At the PBEsol level, rhombohedral NiPd (R-3m) (biaxially strained by +1.5% in the (0001) plane) shows a magnetization M of 0.5 Bohr magnetons per atom.

At the WC level, monoclinic Co₄IrPdPt₂ (P2/m) shows a magnetization M of 1.1 Bohr magnetons per atom.

According to LDA, O₂V(R) has a magnetization M of 0.3 Bohr magnetons per atom.

According to PBE+U, Ba2EuWO6 (C2/m) has a magnetization M of 0.7 Bohr magnetons per atom.

At the PBE level, trigonal Ce₂O₆ScY (P3m1) (pressurized to 4 GPa) shows a magnetization M of 0.2 Bohr magnetons per atom.

At the WC level, orthorhombic As₂CrFe (Pmc2₁) shows a magnetization M of 0.5 Bohr magnetons per atom.

At the PBE level, L10 AlMn shows a magnetization M of 1.2 Bohr magnetons per atom.

According to PBE, Zn2Mn2SeTe3 (P3m1) has a magnetization M of 1.2 Bohr magnetons per atom.

According to LAK, bcc Fe (under uniaxial strain of -2.4% in the [001] direction) has a magnetization M of 2.6 Bohr magnetons per atom. When unstrained Fe (Im-3m) is measured, the saturation moment per atom is 2.22 μB (bulk).

At the PBE level, fcc Co (biaxially strained by -1.2% in the (001) plane) shows a magnetization M of 1.7 Bohr magnetons per atom. Experiment gives unstrained Co (fcc, Fm-3m) a saturation moment per atom of 1.7 μB (approximate value).

At the LAK level, CaMnFeP2 (I-4m2) (on the lattice of CaMnFeAs2) shows a magnetization M of 1.0 Bohr magnetons per atom.

According to PBE+U, NaNiW2O8 (P-3m1) has a magnetization M of 0.1 Bohr magnetons per atom.

At the LDA level, Fe5Co6Pt (Pmmm) (+3.6% shear strain between [100] and [001]) shows a magnetization M of 1.9 Bohr magnetons per atom.

According to r²SCAN, monoclinic CoCu (C2/m) (R-3m-type ordering) has a magnetization M of 0.9 Bohr magnetons per atom.

At the rSCAN level, monoclinic Ga₃GdO₆ (Cm) shows a magnetization M of 0.7 Bohr magnetons per atom.

At the PBE level, cubic F₆KRbRh (F-43m) shows a magnetization M of 0.1 Bohr magnetons per atom.

According to PBE, orthorhombic ReSe₈TaW₂ (Pmm2) has a magnetization M of 0.0 Bohr magnetons per atom.

According to r²SCAN, hexagonal Ni (P6/mmm) has a magnetization M of 0.7 Bohr magnetons per atom. When Ni (Fm-3m) is measured, the saturation moment per atom is 0.6 μB (bulk value).

According to PBE, orthorhombic FeK₂LiP₂ (Ibam) has a magnetization M of 0.0 Bohr magnetons per atom.

According to LDA, orthorhombic B₂FeNi (Amm2) (biaxially strained by +1% in the (001) plane) has a magnetization M of 0.3 Bohr magnetons per atom.

According to PBEsol, orthorhombic FeNiPt₂ (Pmmm) (under uniaxial strain of +2.4% in the [001] direction) has a magnetization M of 1.0 Bohr magnetons per atom.

At the LDA level, trigonal AgCo (P3m1) (FM) shows a magnetization M of 0.8 Bohr magnetons per atom.

At the PBE level, orthorhombic Co₅Cu₃ (Pmm2) shows a magnetization M of 1.0 Bohr magnetons per atom.

According to r²SCAN, monoclinic CoCu₃Fe₂O₆ (C2/m) has a magnetization M of 1.1 Bohr magnetons per atom.

At the WC level, orthorhombic CoMnNiPd (Pmm2) (biaxially strained by -2% in the (001) plane) shows a magnetization M of 1.6 Bohr magnetons per atom.

At the HSEsol level, orthorhombic O₈Ti₃W (Cmmm) shows a magnetization M of 0.2 Bohr magnetons per atom.

At the PBEsol level, cubic CaFe₄Zr (F-43m) shows a magnetization M of 0.9 Bohr magnetons per atom.

According to LDA, tetragonal B₄Cr₄FeMn (P4/m) (keeping the Mo₄MnFeB₄ lattice) has a magnetization M of 0.5 Bohr magnetons per atom.

According to PBE, spinel Cr₂S₄Zn (biaxially strained by -2.4% in the (001) plane) has a magnetization M of 0.9 Bohr magnetons per atom. In the lab, unstrained Cr2S4Zn (Fd-3m) shows a saturation moment per atom of 0.8571 μB (single crystal, in a saturating field, 1.5 K, pulsed-field magnetisation).

At the r²SCAN level, trigonal BLaMnO₅ (P3₁) shows a magnetization M of 0.4 Bohr magnetons per atom.

At the revPBE level, RhCo4Ag (P-6) shows a magnetization M of 1.3 Bohr magnetons per atom.

According to PBEsol, rhombohedral CoIr₂Ru₂ (R3m) (under uniaxial strain of +4.5% in the [0001] direction) has a magnetization M of 0.3 Bohr magnetons per atom.